Calculated properties

AlPd2Ta (space group P4/mmm), +2% (001) biaxial strain, out-of-plane dimension fixed | MS2 | calculated band gap 0.00 eV
AlPtNb (space group F-43m) | HSE06 (remark: doubtful) | calculated band gap 0.69 eV
Sr2HgO2Cl2 (space group C2/m), -0.5% biaxial strain in the (001) plane | B3PW91 | calculated band gap 5.31 eV
Sr2HgO3 (space group R-3m) | HSE06 | calculated band gap 3.73 eV
4H-SiC, -1.5% (11-20) biaxial strain, out-of-plane dimension fixed | r²SCAN | calculated band gap 2.53 eV [expt.: unstrained SiC (4H, P63mc): band gap = 3.3 eV]
Al2SeS (space group P2/m) | HSE06+D3 | calculated band gap 2.08 eV
SnHgLi2SeTe3 (space group Cm), +0.8% uniaxial strain parallel to [010] | LAK | calculated band gap 1.00 eV
AlCoGe (space group P4/nmm), biaxial ε∥ = +1%, (110) plane | r2SCAN+SOC | calculated band gap 0.00 eV
D03 GaMn3 | AM05+SOC | calculated band gap 0.00 eV [expt.: GaMn3 (tetragonal DO22, I4/mmm): band gap = 0 eV (a metal, no gap)]
Al4Te4BrClI2 (space group P1) | HSE06+D3(BJ) | calculated band gap 2.59 eV
CuHg2GaS4 (space group I-42m) | r2SCAN0+SOC | calculated band gap 2.03 eV
antiperovskite Ca3NBi (space group Pm-3m), at 1 GPa | PBEsol | calculated band gap 0.28 eV
InTl2KF4 (space group Pm) | HSE06 | calculated band gap 2.87 eV
In2GaSb3 (space group P3m1) | LDA | calculated band gap 0.00 eV
SnSSe (space group Pmn21) | RS-DDH | calculated band gap 1.49 eV [expt.: SnSSe (alloy, P-3m1): band gap = 1.59 eV (nanostructure, diffuse reflectance)]
KSbO2 (space group C2/c) | HSE06 | calculated band gap 2.91 eV
zinc-blende CdTe (space group F-43m) | TASK | calculated band gap 1.91 eV [expt.: band gap = 1.45 eV (298 K)]
HfCdAg2S2Te2 (space group Fmm2) | r2SCAN+rVV10 | calculated band gap 0.85 eV
Li4KCs3O4 (space group P1) | evGW@r2SCAN | calculated band gap 3.82 eV
luzonite (Cu3AsS4), +2% uniaxial strain parallel to [100] | HSE03 (remark: doubtful) | calculated band gap 0.93 eV [expt.: unstrained Cu3AsS4 (I-42m): band gap = 1.2 eV]
CdZn3Be2Se2Te4 (space group C2), +1% uniaxial strain parallel to [100] | PBEsol0 | calculated band gap 2.65 eV
ZrLaBa2O6 (space group C2/m), -2.4% uniaxial strain parallel to [010] | HSE06 | calculated band gap 0.00 eV
4H-ZnS (space group P63mc), +1.2% uniaxial strain along [11-20] | PBEsol | calculated band gap 2.08 eV [expt.: unstrained ZnS (4H, P63mc): band gap = 3.85 eV]
orthorhombic SiS2 (space group Ibam), -3% uniaxial strain parallel to [100] | HSE06+D3 | calculated band gap 4.00 eV
Ba2CaRuSe6 (space group I4/m) | r²SCAN | calculated band gap 0.00 eV
zinc-blende CdS, +0.5% uniaxial strain parallel to [001] | HSE06 | calculated band gap 1.89 eV [expt.: unstrained CdS (sphalerite, F-43m): band gap = 2.42 eV (298 K)]
CuGeTe (space group Pmn21), same cell size and shape as PdGeTe | WC | calculated band gap 0.00 eV
MoRbSeO6 (space group P312), +3% uniaxial strain parallel to [11-20] | SCAN | calculated band gap 0.00 eV
HgCa2O2Cl2 (space group C2/m) | evGW@r2SCAN | calculated band gap 6.55 eV
AlYI4 (space group C2/m) | DD-RSH-CAM | calculated band gap 1.66 eV
AlB3SbAs3 (space group Pm) | AM05 | calculated band gap 0.46 eV
CsRb3Te2 (space group P-4m2) | HSE06 | calculated band gap 2.54 eV